Simulation summary

When Ca4AsBiO (I4mm) is calculated with GGA-PBEsol, the mean electron mass is 0.23 electron masses.
We ran AM05 on TaMoPt2 (Cmmm) and found that its density of states within about 0.2 eV of the Fermi level is 0.738 states/eV per atom and its mean Fermi velocity is 3.840 10⁵ m/s.
When CaFe2S4 (I4/m) is calculated with PBEsol+SOC, the calculated smallest direct gap is 0.654 eV.
We ran r²SCAN+D3(BJ) on K2LiSb (R3m) and found that its volume is 31.8 Å³ per atom.
We ran PBEsol+D3(BJ) on ordered Mg0.5Cd0.5O (C2/c) (remark: doubtful) and found that its hole mass (harmonic mean over directions) is 1.630 m_e.
When Ti2NAs (P63/mmc) (on the lattice of Ti2NP) is calculated with r²SCAN, the mean distance to the nearest neighbour is 2.213 Å and the mean distance from the As site to its 6 nearest neighbours is 2.530 Å.
We ran r²SCAN on TiNbAu (P4/nmm) (at 16 GPa) and found that its density of states within about 0.2 eV of the Fermi level is 0.824 states/eV per atom.
We ran GGA-PBEsol on CaSbO2Cl (P21/m) ((001) plane strained biaxially by +2%) and found that its energy relative to the unstrained cell is 4.037 meV/atom and its mean in-plane stress, positive in tension is 1.698 GPa.
We ran HSE on ordered Zr0.25Ti0.75S2 (R-3m) and found that its mean electron mass is 0.29 electron masses.
When Bi4P2S3 (P-3m1) is calculated with r²SCAN+rVV10, the energy of formation is -0.21 eV per atom.
We ran r²SCAN on RbKAgNbO4 (I-4) and found that its volume is 20.2 Å³ per atom.
As measured, unstrained CuInSSe (alloy, I-42d) has a band gap of 1.2 eV. We ran B3PW91 on CuInSSe (I212121) (-2.25% uniaxial strain along [001]) and found that its calculated band gap is 1.27 eV.
We ran HSE on Y5InN6 (P2/m) ((010) plane strained biaxially by +1.6%) and found that its volume is 14.5 Å³ per atom.
We ran optB88-vdW on LaRu2Si2B (P4/mmm) (on the lattice of LaRu2Al2B) and found that its density of states within about 0.2 eV of the Fermi level is 0.488 states/eV per atom.
We ran MACE-MPA-0 (machine-learned potential) on BaMgS2O8 (P-3m1) and found that its elastic constant C44 is 30.42 GPa, its Poisson's ratio (Hill average) is 0.276, its longitudinal speed of sound in a polycrystal is 5.365 km/s, its transverse speed of sound in a polycrystal is 2.984 km/s and its elastic Debye temperature is 402.1 K.
We ran HSE on D023 Pd3In ((100) biaxial strain, ε_∥ = +2%, ε_⊥ = 0) and found that its density of states within about 0.2 eV of the Fermi level is 0.142 states/eV per atom, its energy relative to the unstrained cell is 12.67 meV/atom and its mean in-plane stress, positive in tension is 5.977 GPa.
When VCu2 (Immm) is calculated with HISS, the volume is 12.0 Å³ per atom.
We ran LDA on Au2S (Pn-3m) (at 1 GPa) and found that its calculated band gap is 1.79 eV.
When Rb2HfCl6 (R-3) is calculated with r²SCAN, the lattice constant a is 7.207 Å, the lattice constant c is 17.65 Å, the density is 3.528 g/cm³, the mean distance to the nearest neighbour is 2.703 Å and the mean distance from Rb to its 12 nearest neighbours is 3.604 Å.
We ran OFR2 on ZrTaNb2N4 (P3m1) and found that its energy of formation is -1.49 eV per atom.
We ran GGA-PBEsol on PtPdCuSn (I-4m2) and found that its density of states within about 0.2 eV of the Fermi level is 0.322 states/eV per atom, its mean Fermi velocity is 8.153 10⁵ m/s, its shear modulus (Hill average) is 49.81 GPa, its Young's modulus (Hill average) is 137.1 GPa, its elastic constant C11 is 228.8 GPa and its elastic constant C12 is 151.7 GPa.
Experimentally, unstrained PtS (P42/mmc) has a volume of 18.36 Å³/atom (diffraction). When PtS (P42/mmc) (+1% [100] uniaxial strain) is calculated with r²SCAN, the volume is 18.8 Å³ per atom.
When CaVMnP2 (I-4m2) is calculated with LDA (remark: doubtful: it includes the strain energy of another functional's geometry), the energy of formation is -0.85 eV per atom.
When AlSiS3 (C2/m) is calculated with r²SCAN+D3(BJ), the mean electron mass is 0.42 electron masses.